DFT results

| Crystal | Symmetry | Theory | Volume [Å³/atom] | measured |
|---|---|---|---|---|
| Ti | Fm-3m | PBEsol | 17 | Ti (P63/mmc): volume = 17.66 Å³/atom (diffraction) |